Simulation summary

| Compound | Space group | Case | Theory | Remark | Computed energy gap [eV] | observed |
|---|---|---|---|---|---|---|
| InAl3SbAs3 | P3m1 | -3% biaxial strain in the (10-10) plane | DD-RSH-CAM | - | 0.99 | - |
| orthorhombic DyWO4 | Cmmm, No. 65 | - | r2SCAN | - | 0.55 | - |
| Ruddlesden-Popper Sr2TiO4 | - | sheared by +1.5% between the [001] and [110] axes | HSE06 | - | 3.49 | Sr2TiO4 (I4/mmm): optical gap = 3.46 eV (from a Tauc plot for an indirect gap, at an unstated temperature, by diffuse reflectance, on a powder) |
| rhombohedral CuYTe2 | R3m, No. 160 | - | B3LYP | - | 1.32 | CuYTe2 (low-temperature trigonal, P-3m1): band gap = 0.6 eV (ceramic) |
| orthorhombic NbRuMo4 | Cmmm, No. 65 | - | HSE06 | - | 0.00 | - |
| CaPdN | P4/mmm | - | PBEsol | - | 0.00 | - |
| trigonal Sn3SeS5 | P3m1, No. 156 | (0001) biaxial strain, ε_∥ = +1.5%, ε_⊥ = 0 | GW (G0W0 from HSE06) | - | 2.07 | - |
| monoclinic Y2SnSe4 | C2/m, No. 12 | - | r2SCAN | - | 1.00 | - |
| tetragonal Rb2MgCl2Br2 | I4/mmm, No. 139 | - | HISS | - | 6.26 | - |
| orthorhombic ordered Ge0.3Si0.7 | Imm2, No. 44 | under uniaxial strain of +1% in the [010] direction, other dimensions fixed | r2SCAN | - | 0.59 | Ge0.3Si0.7 (alloy, amorphous): optical gap = 1.55 eV (film, hydrogenated (a-Si1-xGex:H), glow discharge) |
| NiAs-type BaO | - | under uniaxial strain of -2.4% in the [1-100] direction | B3LYP | - | 4.22 | unstrained BaO (Fm-3m): band gap = 4.2 eV (single crystal) |
| cubic Cu3AsS4 | P-43m, No. 215 | under uniaxial strain of -2% in the [110] direction | HISS | doubtful | 0.93 | unstrained Cu3AsS4 (phase not stated): band gap = 1.24 eV (298 K) |
| β-TeO3 | - | under uniaxial strain of +2% in the [0001] direction | PBEsol | - | 1.23 | unstrained TeO3 (VF3-type rhombohedral (phase I, beta-TeO3), R-3c): band gap = 3.25 eV (powder) |
| hexagonal La2O3 | P-3m1 | - | HISS | - | 5.94 | band gap = 5.8 eV (hexagonal) |
| orthorhombic Ti6W3NiPd2 | Immm, No. 71 | - | r²SCAN+rVV10 | - | 0.00 | - |
| MgTiRu2 | P4/mmm | - | HSE06 | - | 0.00 | - |
| monoclinic ordered TiS0.5Se0.5Te | C2, No. 5 | with the lattice vectors of Sn2SSeTe2 | HSE06 | - | 0.59 | - |
| triclinic CuAuCdGeS3Te | P1, No. 1 | under an applied pressure of 4 GPa | HSEsol | - | 1.06 | - |
| MgNb2Ni3 | P4/mmm | on the lattice of MgNb2Ir3 | HISS | - | 0.00 | - |
| tetragonal ZrCoSi | P4/nmm, No. 129 | - | HSE12s | - | 0.00 | - |
| LiBaSrO6I | R3 | - | HSE06 | - | 4.21 | - |
| tetragonal AgBS2 | I-42d, No. 122 | - | TPSSh | - | 2.74 | - |
| tetragonal Ti3RuZn4 | P4/mmm, No. 123 | - | HSE06 | - | 0.00 | - |
| tetragonal Ti4Cr | I4/m, No. 87 | biaxially strained by +1.5% in the (001) plane | HSE06 | - | 0.00 | - |
| fluorite CaF2 | - | - | SOGGA | - | 7.20 | band gap = 12.2 eV |
| rhombohedral FrTlI2 | R-3m, No. 166 | - | HSE06 | - | 3.74 | - |
| monoclinic Ca6SSe5 | C2/m, No. 12 | - | HLE17 | - | 2.86 | - |
| orthorhombic SrMg2Ti2O7 | Imm2, No. 44 | under an applied pressure of 8 GPa | r²SCAN+rVV10 | - | 2.50 | - |
| trigonal BaPtBiO6 | P312, No. 149 | - | MS2 | - | 0.00 | - |
| hexagonal LaNiSn | P63/mmc, No. 194 | - | HSE06 | - | 0.00 | LaNiSn (Pnma): band gap = 0 eV (a metal, no gap) |
| tetragonal Si5C | I-4m2, No. 119 | with the lattice vectors of Ge5C | HSE06 | doubtful | 0.30 | - |
| hexagonal NbRu4Mo | P-6m2, No. 187 | - | PBEsol | - | 0.00 | - |